Calculated properties

We ran GGA-PBEsol on In4NAs3 (Amm2, #38) ((001) in-plane biaxial strain of -1.5%) and found that its D(E) averaged from about 0.2 eV below to about 0.2 eV above EF is 0.160 states/eV per atom, its E(ε) − E(0) is 2.272 meV/atom and its average in-plane stress (tensile positive) is -1.008 GPa.
We ran HSE06+D3(BJ) on ordered ZrTe0.25Se0.75 (I4mm, #107) and found that its E_form is -1.40 eV atom⁻¹.
In experiments on LaVO4 (I41/amd), a = 7.457, c = 6.548 Å (powder). When tetragonal lanthanum orthovanadate is calculated with HSE06 hybrid DFT, the lattice parameter a is 7.465 Å, the c is 6.511 Å, the ρ_calc is 4.647 g/cm^3 and the ⟨dNN⟩ is 1.830 Å.
When CuGaSi2O6 (R32) is calculated with HSE06 hybrid DFT, the V/N is 8.3 A^3/atom.